With HISS+SOC, we obtain for a (1 0 0)-oriented surface of tetragonal ordered PbSe0.5Te0.5 (#141) (12.6 Å thick film) a calculated direct band gap of 1.077 eV. As measured, bulk PbSe0.5Te0.5 (alloy, Fm-3m) has a band gap of 0.3 eV (300 K, optical gap).
With PBEsol, we obtain for rhombohedral BaNi2Si (#166) a Debye temperature Θ_D from the average sound velocity of 270.2 K.
Calculations on Al incorporated on the Si sublattice in tetragonal cadmium silicon diarsenide (CdSiAs2) (#115) (on 1 of 8 sublattice sites) with SevenNet-0 (machine-learned potential) yield a substitutional energy of -0.5 eV.
Calculations on a (100) surface slab of dihafnium silicide (Hf2Si) (~10 Å thick) with vdW-DF-cx yield a work function Φ of 2.6 eV.
Calculations on a (10-10)-oriented surface of trigonal BaTiV2O8 (#164) (4.8 Å thick film) with HSE06 yield a surface energy γ of 1.8 J m-2.
Calculations on the neutral Ni vacancy in tetragonal Fe2Co5Ni (#139) (32-site supercell, all Δμ = 0 relative to the elemental phases) with PET-OMat-S (machine-learned potential) yield a formation enthalpy of 1.9 eV.
With HSE06, we obtain for a (10-10)-oriented surface of rhombohedral Tl2MnSnCl6 (#148) (8.6 Å thick film) (remark: not the ground state) a maximum site-projected spin moment of 4.442 μ_B.
Calculations on Sn substituting for Sb in Nb3Sb2Te5 (I-43m) (1 in 8) with HSE06 (remark: doubtful: it includes the strain energy of another functional's geometry) yield a substitutional energy of 0.9 eV.
Calculations on tetragonal IrRh2Zn (#119) with r²SCAN+SOC yield an average DOS within approximately ±0.4 eV of the Fermi level of 0.756 states/eV per atom.
Calculations on a (10-10)-oriented surface of hexagonal thallous bromide (TlBr) (#194) (11.6 Å thick film) with PBEsol yield a surface energy γ of 0.1 J m-2.
With rVV10, we obtain for monoclinic ordered AtBr2.5Cl0.5 (#8) a density of 5.138 g/cm³, a mean nearest-neighbor separation of 2.731 Å, a lattice constant a of 9.435 Å, a length of lattice vector b of 6.928 Å, a c of 8.456 Å and an angle between the a and c axes of the conventional cell of 91.09 °.
Calculations on Ca incorporated on the Mg sublattice in cubic MgCeNi4 (#216) (on 1 of 8 sublattice sites) with PBEsol yield a lattice constant a of 6.943 Å, an average distance from the dopant site to its 16 nearest neighbors of 2.944 Å and a relative change in volume per atom of 0.735 %.
Calculations on tetragonal BaEu3Ti4O10 (#139) with HSEsol (remark: doubtful: it includes the strain energy of another functional's geometry) yield a mixing enthalpy with respect to P4/mmm Ba2Ti2O5 and P4/mmm Eu2Ti2O5 of 22.74 meV atom⁻¹.
Calculations on a freestanding sheet of monoclinic PtV2Se6 (#12) (1L nanosheet) with r²SCAN+D3(BJ) yield a work function Φ of 5.6 eV.
Calculations on orthorhombic YCrFeCoC (#47) with PET-OMat-S (machine-learned potential) yield a volume per atom of 13 A^3/atom.
Calculations on a (0 1 0)-oriented surface of orthorhombic strontium zirconium selenide (SrZrSe3) (#62) (3.9 Å thick film) with vdW-DF-cx (remark: doubtful: it includes the strain energy of another functional's geometry) yield a surface energy γ of 0.6 J m-2.
With r²SCAN+SOC, we obtain for tetragonal NaPrO2 (#141) a magnetization M of 0.5 μB/atom.
With PBEsol+D3, we obtain for a neutral Zn interstitial in orthorhombic CsCdZn3As3 (#25) (32 atoms per supercell) (remark: doubtful) a total spin magnetic moment of the cell of 0.295 μ_B and a maximum site-projected spin moment of 0.054 μ_B.
With HSE06, we obtain for baryte (barium sulphate) a calculated electronic band gap of 8.1 eV.
With r²SCAN, we obtain for WNi2 (P6/mmm) a lowest ω_opt(Γ) (< 0 if imaginary) of 98.28 1/cm.
Calculations on Pb incorporated on the Cu sublattice (site 2 of 2) in wurtz-kesterite CZSiS (on 1 of 8 sublattice sites) with PET-MAD-S 1.6+D3(BJ) (machine-learned potential) yield a substitutional energy of 1.6 eV.
With r²SCAN, we obtain for Co incorporated on the Ru sublattice (site 4 of 9) in trigonal Ru9Ir5 (#156) (x_Co = 3.7%) (remark: doubtful) a total spin magnetic moment of the cell of 1.475 μ_B.
Calculations on Mn incorporated on the Ru sublattice in trigonal SrRuNiO6 (#149) (x_Mn = 25%) with PBEsol+DMFT yield a highest long-lived on-site d-electron moment in the paramagnetic (PM) phase of 2.676 μ_B and a largest instantaneous d-shell magnetic moment of 2.957 μ_B.
Calculations on a (0 0 1)-oriented surface of tetragonal CoNi4 (#87) (5.2 Å thick film) with r²SCAN+rVV10 yield a work function Φ of 4.9 eV.
With PBEsol, we obtain for the (11-20) surface of GaAl4N2As3 (R3m) (3.7 Å film) (remark: doubtful: the cells may differ in a second way, such as a distortion that only some of them made, so their differences needn't come from the stated change) a surface energy γ of 0.2 J m-2.
With HSE06, we obtain for monoclinic Ni7Li4Cu (#6) a magnetization M of 0.5 μB/atom.
Calculations on S incorporated on the As sublattice (6-fold site) in orthorhombic BaSrCdAs2 (#36) (on 1 of 12 sublattice sites) with r²SCAN yield a lattice constant a of 4.563 Å, a length of lattice vector b of 17.57 Å, a c of 7.638 Å, an average distance from the dopant site to its 6 nearest neighbors of 3.063 Å and a relative change in volume per atom of -0.086 %.
With SCAN+rVV10, we obtain for Sb incorporated on the Se sublattice (site 1 of 5) in monoclinic ordered GeS0.125Se0.875 (#8) (on 1 of 14 sublattice sites) (remark: doubtful: it includes the strain energy of another functional's geometry) a substitutional energy of 1.6 eV.
With HSE06, we obtain for Pb incorporated on the In sublattice in hexagonal InGaO3 (x_Pb = 25%) a calculated widest gap in the density of states around E_F of 1.012 eV and a calculated energy separation between the highest filled and lowest empty states of 0.000 eV. Experimentally, undoped InGaO3 (β-Ga2O3 type, C2/m) has a band gap of 3.3 eV (approximate).
With SevenNet-l3i5 (machine-learned potential), we obtain for a (1 1 0)-oriented surface of monoclinic hafnium dioxide (3.6 Å thick film) a surface energy γ of 1.1 J m-2.
With LDA, we obtain for a (10-10)-oriented surface of hexagonal Hf2ZnC (#194) (11.2 Å thick film) an average DOS within approximately ±0.2 eV of the Fermi level of 0.726 states/eV per atom.
Calculations on a (1 0 0)-oriented surface of orthorhombic TiVO4 (#51) (3.8 Å thick film) with HISS (remark: doubtful: the result may have an error that comes from the set-up or the analysis) yield a maximum site-projected spin moment of 0.818 μ_B.